DFT results

crystal; symmetry; system; method; remark; ionization energy [eV]; experiment
MgSiN₂; No. 166; (11-20) face, 8.5 Å thin film; r2SCAN meta-GGA; -; 4.81; -
Ga₂TeSe; -; 2D sheet; DFT (PBE); doubtful; 5.59; -
GeSb₂Se₂Te₂; -; neutral Te monovacancy (V_{Te}) (3-fold site) in a sheet, simulation box of 28 atoms; r2SCAN meta-GGA; doubtful; 4.81; -
InAl2P2As; Imm2; (100) surface, 8.0 Å film; HSE06 hybrid DFT; -; 5.90; -
TiO₂(B); No. 12; (001) face, 19.0 Å thin film; DFT (PBE); doubtful: the k-points may have missed a band edge, or a crossing of bands; 6.95; TiO2 (P42/mnm): ionisation energy 7.36 eV (single crystal, (001) face, photoelectron spectroscopy)
Li2HfF6; P-31m; (10-10) surface, 17.2 Å film; HSE06@PBE; -; 10.61; -
PbSe; -; 2D sheet; HSE06@PBE; -; 4.79; -
B2 KCl; Pm-3m; (110) surface, 13.6 Å film; PBE+D4; -; 5.56; KCl (Fm-3m): ionisation energy 8.72 eV (photoelectric threshold)
2H-WTe₂; -; 2D sheet, 2L; DFT (PBEsol); -; 4.65; -
GaAl4P5; Imm2; (100) surface, 5.8 Å film; revPBE+D3(BJ); -; 5.49; -
alpha-quartz GeO2; P3221; (0001) surface, 11.4 Å film; HSE06@PBE; -; 9.70; -
Si₃N₄; -; (0001) thin film, about 7 Å thick, with phosphorus in place of the outermost nitrogen; PW91; -; 5.84; -
tetragonal SrHfO₃; No. 140; (100) face, 8.6 Å thin film; DFT (PBE); -; 6.00; -
1T-HfS2; P-3m1; sheet, 3 layers; DFT-LDA; -; 6.36; -
wurtzite InP; P63mc; (10-10) surface, 3.6 Å film; HSE03; -; 5.62; InP (phase not stated): ionisation energy 5.69 eV (photothreshold)
Al₄P₂AsSb; No. 160; (11-20) face, 4.0 Å thin film; r²SCAN+rVV10; -; 5.90; -
GeBiSbTe₄; -; 2D sheet; SCAN; doubtful; 4.73; -
low quartz (SiO₂); -; (0001) face, 12.7 Å thin film; r2SCAN meta-GGA; -; 8.71; SiO2 (amorphous): ionisation energy 9.4 eV
corundum-type Ga₂O₃; -; (0001) face, 6.7 Å thin film; RPBE+D3; -; 7.19; -
InGaAlAs₃; No. 44; (010) face, 10.3 Å thin film; DFT (PBEsol); -; 4.98; -
SrZrO3; Pnma; (100) surface, 11.8 Å film; DFT (PBE); -; 5.76; -
InGaS₂; No. 160; 2D sheet, 2L; r²SCAN+D4; doubtful; 6.60; -
zinc-blende BP; -; (110) face, 11.2 Å thin film; DFT (PBEsol); -; 5.53; -
ZnSiN₂; No. 156; (11-20) face, 4.6 Å thin film; r2SCAN meta-GGA; -; 5.68; -
WSSe; No. 6; 2D sheet, 3L; optB86b-vdW; doubtful; 4.45; -
In₃AlGa₂S₃Se₃; -; 2D sheet; r2SCAN meta-GGA; doubtful; 6.02; -
rutile VO₂; No. 136; (001) face, 5.6 Å thin film; PBE+U; -; 6.10; -
zinc-blende SiGe; No. 216; (110) face, H-terminated 4.0 Å slab; PW91; -; 4.99; -
zinc-blende SnC; -; (110) face, H-terminated 7.2 Å slab; DFT (PBE); -; 4.61; -
GeSiO₄; No. 65; (010) face, 12.4 Å thin film; rev-vdW-DF2; -; 8.04; -
SrNi2As2; I4/mmm; (101) surface, 3.9 Å film; DFT (PBE); -; 4.61; -
rutile MgF2; P42/mnm; (001) surface, 4.6 Å film; rVV10; -; 7.65; -